Simulation summary

Cs2LiTlCl6 [No. 225], +1% (001) biaxial strain by DFT (PBEsol) => volume per atom 27.8 Å^3/atom
MnAlPb [No. 62] by r2SCAN meta-GGA => volume per atom 20.8 Å^3/atom
Mg5S4Se [R3m] by r2SCAN meta-GGA => volume per atom 23.4 Å^3/atom
Ge7C [Amm2], +1.6% biaxial strain in the (001) plane by GFN1-xTB (tight binding) => volume per atom 21.8 Å^3/atom
CaAu2O4 [No. 88] by r2SCAN+D3(BJ) => volume per atom 12.8 Å^3/atom; vs experiment: volume = 12.86 Å³/atom (diffraction)
Au4Ag [No. 139] by TM => volume per atom 17.0 Å^3/atom
V3S3SeTe2 [No. 8] by r2SCAN+D3(BJ) => volume per atom 20.8 Å^3/atom
PdZn3 [No. 139] by HSE03+SOC => volume per atom 14.3 Å^3/atom